Calculated properties

According to PET-MAD-S 1.6 (machine-learned potential), Zr2P2O in #12 ((100)-plane biaxial strain: -3%) has a strain-induced change in total energy of 24.83 meV atom⁻¹ and a direction-averaged in-plane stress σip (positive for tension) of -7.378 GPa.
According to r²SCAN, CdY4Se7 in #8 has a low-frequency dielectric constant of 21.
At the rSCAN level, CsInCl2 in #15 shows a calculated minimum direct energy gap of 2.757 eV.
According to HSE06, ordered ZnSe0.125Te0.875 in #156 has a ΔEf of -0.6 eV/atom.
According to PET-OMat-S (machine-learned potential), YAlO3 in #148 has an elastic stiffness c44 of 115.3 GPa, a νH of 0.267, a longitudinal sound velocity vl (polycrystalline) of 7.885 km s⁻¹, a vt (polycrystal) of 4.446 km s⁻¹ and a θD from the mean sound velocity of 652.2 K. In the lab, YAlO3 (Pnma) shows a longitudinal speed of sound of 8.13 km/s (at room temperature, from the elastic moduli and density). In the lab, YAlO3 (perovskite structure, Pnma) shows a transverse speed of sound of 4.57 km/s (polycrystal).
According to HSE06, Ag2MnSnSe4 in #121 has a total magnetic moment per atom of 0.6 Bohr magnetons per atom.
At the GGA-PBEsol level, MgTiRuIr in #216 ((111)-plane biaxial strain: +1%) shows a near-Fermi-level density of states (DOS, window half-width ≈ 0.2 eV) of 0.713 states/eV per atom, an avg. Fermi velocity vF of 4.359 10⁵ m/s, a strain-induced change in total energy of 2.948 meV atom⁻¹ and a direction-averaged in-plane stress σip (positive for tension) of 3.276 GPa.
At the r²SCAN level, MnGaP2O8 in C2 shows a lowest optical phonon frequency at Γ (imaginary shown as negative) of 85.41 1/cm.
According to GGA-PBEsol, Mg2Cu in #194 has a near-Fermi-level density of states (DOS, window half-width ≈ 0.2 eV) of 0.304 states/eV per atom, a direction-averaged Drude plasma frequency of 7.246 eV, an intraband plasma energy for polarisation parallel to the basal plane of 7.361 eV, a c-axis Drude plasma frequency of 7.011 eV, a bulk resistivity × MFP, directional mean of 10.34 10⁻¹⁶ Ω m² and a resistivity–mean free path product in the basal plane of 10.21 10⁻¹⁶ Ω m².
At the GGA-PBEsol level, ZrAu2 in #139 shows a lowest optical phonon frequency at Γ (imaginary shown as negative) of 106.4 1/cm.
According to PET-MAD-S 1.6 (machine-learned potential), AgInTe2 in #121 ((110)-plane biaxial strain: -0.5%) has a cell volume per atom of 34 Å3/atom. In the lab, unstrained AgInTe2 (I-42d) shows a volume of 33.02 Å³/atom (diffraction).
According to GGA-PBEsol, Zr2CO in #51 (remark: without LO-TO splitting) has an ω_max(Γ) of 714 1/cm.
According to r²SCAN, SnPbHgO2Cl2 in #8 (remark: doubtful: the cell and its end members may not have kept one structure) has a mixing energy relative to Pb2HgO2Cl2 and Sn2HgO2Cl2 in the C2/m structure of -3.890 meV atom⁻¹.
According to LAK, ordered Ta0.75Nb0.25 in #225 has a cell volume per atom of 19 Å3/atom.
According to r²SCAN, Gd2Co2Si3Ge3 in C2 has a near-Fermi-level density of states (DOS, window half-width ≈ 0.4 eV) of 0.311 states/eV per atom, a DOS spin polarization near EF of -0.10 %, a shear modulus (VRH average) of 65.79 GPa, a Hill-averaged Young's modulus of 166.3 GPa, a largest normal-mode wavenumber at the simulation cell's Brillouin-zone center of 403.2 1/cm and a largest single-site spin moment (m_max) of 7.061 μ_B.
According to LDA, Fe6AlGe in #123 has a near-Fermi-level density of states (DOS, window half-width ≈ 0.2 eV) of 1.025 states/eV per atom, a DOS spin polarization near EF of -23.32 % and a largest single-site spin moment (m_max) of 2.059 μ_B.
According to HSE06, CaInAlGe2 in #156 has a near-Fermi-level density of states (DOS, window half-width ≈ 0.2 eV) of 0.071 states/eV per atom.
According to GGA-PBEsol, In4AlP5 in Imm2 has a calculated electronic band gap of 1.0 eV. Measurements on Al0.2In0.8P (P63mc) find a band gap of 1.8 eV (nanostructure, 300 K, broad cathodoluminescence peak assigned to the shell).
At the r²SCAN+SOC level, Ti3As4 in #62 shows a cell volume per atom of 18 Å3/atom.
According to BEEF-vdW, RuNiCu in #99 has a total magnetic moment per atom of 0.1 Bohr magnetons per atom.
According to HSE06, Ca4Zr3PbO12 in Im-3m has a calculated minimum direct energy gap of 4.537 eV and a hole conductivity effective mass (directional harmonic mean) of 1.257 m_e.
At the GGA-PBEsol level, RuNi3 in #139 (remark: without LO-TO splitting) shows an ω_max(Γ) of 288 1/cm.
At the LDA level, scheelite-type HfGeO4 shows a calculated minimum direct energy gap of 4.251 eV.
According to MACE-MPA-0 (machine-learned potential), NbIrGe in #187 has an elastic stiffness c44 of 66.26 GPa, a νH of 0.389, a longitudinal sound velocity vl (polycrystalline) of 5.271 km s⁻¹, a vt (polycrystal) of 2.247 km s⁻¹ and a θD from the mean sound velocity of 303.1 K.